{"compound": "ferroelectric orthorhombic ZrO₂(100) covered by CaO₂(001)", "method": "r²SCAN+rVV10", "work of separation (WoS) [J/m²]": 0.853, "shortest interatomic distance across the interface [Å]": 2.16, "dipole-induced potential shift at the interface [eV]": -1.35}
{"compound": "CsPbF₃(100) covered by Au(111)", "method": "r²SCAN+rVV10", "shortest interatomic distance across the interface [Å]": 3.03, "dipole-induced potential shift at the interface [eV]": 0.796}
{"compound": "PbCl₂(001) covered by Cu₃Sn(100)", "method": "r²SCAN+rVV10", "shortest interatomic distance across the interface [Å]": 2.35, "dipole-induced potential shift at the interface [eV]": 0.348}
{"compound": "cubic In₂Ge₂O₇(110) slab", "method": "DFT-r2SCAN", "ionisation energy [eV]": 6.80}
{"compound": "Fd-3m Bi2Ir2O7(100) on Pnna GeAsSe(001)", "method": "r²SCAN+rVV10 with HSE06 band edges", "remark": "this method failed a lab check: a barrier's change between two metals on one substrate", "n-type Schottky barrier [eV]": 0.998, "p-type Schottky barrier [eV]": 1.28}
{"compound": "AlP(110)/BaMg₂As₂(0001) heterointerface", "method": "r²SCAN+rVV10 with HSE06 band edges", "valence band offset ΔEv (positive if lower in BaMg₂As₂) [eV]": -0.556, "conduction band offset ΔEc (positive if lower in BaMg₂As₂) [eV]": 0.136}
{"compound": "cubic InAs", "space_group": "#216", "method": "r²SCAN+rVV10", "elastic shear modulus [GPa]": 29, "E-modulus [GPa]": 74, "measured": "shear modulus = 29.5 GPa (isotropic average of measured elastic constants), Young's modulus = 74 GPa"}
{"compound": "NdGa₂(101̄1) covered by Mg(0001)", "method": "r²SCAN+rVV10", "work of separation (WoS) [J/m²]": 1.63, "shortest interatomic distance across the interface [Å]": 2.71, "work function of Mg minus that of NdGa₂ [eV]": -0.0525}
{"compound": "cubic CdSe(110)/RuSb₂(010) heterointerface", "method": "r²SCAN+rVV10 with HSE06 band edges", "valence band offset ΔEv (positive if lower in RuSb₂) [eV]": -0.662, "conduction band offset ΔEc (positive if lower in RuSb₂) [eV]": 0.207}
{"compound": "Bi₂Te₃(0001) covered by Er(101̄0)", "method": "r²SCAN+rVV10", "remark": "this method failed a lab check: work of separation", "work of separation (WoS) [J/m²]": 2.24}
{"compound": "PtCoO₂(011̄2) covered by LaS(100), lattice match 2", "method": "r²SCAN+rVV10", "work of separation (WoS) [J/m²]": 2.60, "shortest interatomic distance across the interface [Å]": 2.37, "work function of LaS minus that of PtCoO₂ [eV]": -3.05}
{"compound": "F-43m GaSb(100) on Fdd2 Sr3As4(110)", "method": "r²SCAN+rVV10 with HSE06 band edges", "valence band offset ΔEv (positive if lower in Sr₃As₄) [eV]": 0.780, "conduction band offset ΔEc (positive if lower in Sr₃As₄) [eV]": 0.264}
{"compound": "Lu₃Si₅/GaAs(001) interface", "method": "DFT-r2SCAN", "energy per unit interface area [J/m²]": 0.218}
{"compound": "Co₃O₄(110)/SnO₂(100) heterointerface", "method": "r²SCAN+rVV10 with HSE06 band edges", "valence band offset ΔEv (positive if lower in SnO₂) [eV]": 1.20, "conduction band offset ΔEc (positive if lower in SnO₂) [eV]": 1.55}
{"compound": "ML GaS in contact with Ti₂CCl₂", "method": "r²SCAN+rVV10", "ideal work of separation (unrelaxed) [J/m²]": 0.232, "interface distance d [Å]": 3.42, "contact work function [eV]": 4.54, "vacuum level shift on adding the 2D layer [eV]": 0.0389}
{"compound": "BaSiN₂(010) covered by CaF₂(110)", "method": "r²SCAN+rVV10", "work of separation (WoS) [J/m²]": 0.603, "shortest interatomic distance across the interface [Å]": 2.73, "dipole-induced potential shift at the interface [eV]": 0.799}
{"compound": "ErSi/SiGe(110) interface", "method": "DFT-r2SCAN", "energy per unit interface area [J/m²]": 0.936}
{"compound": "Cu(111) covered by MgAu(111)", "method": "r²SCAN+rVV10", "work of separation (WoS) [J/m²]": 2.39, "shortest interatomic distance across the interface [Å]": 2.49, "work function of MgAu minus that of Cu [eV]": -0.537}
{"compound": "ScAlN₂(010) [wurtzite (10-10)]/InSe(0001) [P6̄m2] heterointerface", "method": "r²SCAN+rVV10 with HSE06 band edges", "valence band offset ΔEv (positive if lower in InSe) [eV]": 0.339, "conduction band offset ΔEc (positive if lower in InSe) [eV]": 3.45}
{"compound": "In0.5Al0.5As/InAs0.625P0.375 on InP(001)", "method": "HSE06 with spin–orbit coupling", "conduction band offset ΔEc (positive if lower in In₀.₅Al₀.₅As) [eV]": -0.519, "valence band offset ΔEv (positive if lower in InAs₀.₆₂₅P₀.₃₇₅) [eV]": -0.214, "computed band gap Eg of In₀.₅Al₀.₅As [eV]": 1.43, "computed band gap Eg of InAs₀.₆₂₅P₀.₃₇₅ [eV]": 0.697}
{"compound": "Hg₀.₃₁₂₅Zn₀.₆₂₅Cd₀.₀₆₂₅S₀.₆₂₅Se₀.₃₇₅/Hg₀.₃₁₂₅Zn₀.₆₈₇₅S₀.₉₃₇₅Se₀.₀₆₂₅, coherently strained to (110)-oriented ZnSe", "method": "HSE06 with spin–orbit coupling", "conduction band offset ΔEc (positive if lower in Hg₀.₃₁₂₅Zn₀.₆₂₅Cd₀.₀₆₂₅S₀.₆₂₅Se₀.₃₇₅) [eV]": 0.0312, "valence band offset ΔEv (positive if lower in Hg₀.₃₁₂₅Zn₀.₆₈₇₅S₀.₉₃₇₅Se₀.₀₆₂₅) [eV]": 0.166, "computed band gap Eg of Hg₀.₃₁₂₅Zn₀.₆₂₅Cd₀.₀₆₂₅S₀.₆₂₅Se₀.₃₇₅ [eV]": 1.69, "computed band gap Eg of Hg₀.₃₁₂₅Zn₀.₆₈₇₅S₀.₉₃₇₅Se₀.₀₆₂₅ [eV]": 1.88}
{"compound": "Pm-3n W(111) on P-3m1 PdTe2(0001)", "method": "r²SCAN+rVV10", "work of separation (WoS) [J/m²]": 3.21, "shortest interatomic distance across the interface [Å]": 2.65, "work function of W minus that of PdTe₂ [eV]": -0.341}
{"compound": "Sn/Si(110) interface", "method": "r²SCAN with HSE06 band edges", "n-type Schottky barrier [eV]": 0.641, "p-type Schottky barrier [eV]": 0.478, "measured": "Sn on Si: Schottky barrier for electrons = 0.58 eV (100 to 200 K, n-type, polycrystalline contact, (111) and (100) faces, C-V)"}
{"compound": "BaSiO₃(001) covered by ScPt(110)", "method": "r²SCAN+rVV10", "remark": "this method failed a lab check: work of separation", "work of separation (WoS) [J/m²]": 1.47}